In the lab, Li4RhH4 (I4/m) shows a volume of 9.18 Å³/atom (diffraction). Within DFT-r2SCAN, tetragonal Li<sub>4</sub>RhH<sub>4</sub> (I4/m) is found to have a cell volume per atom of 9 Å3/atom.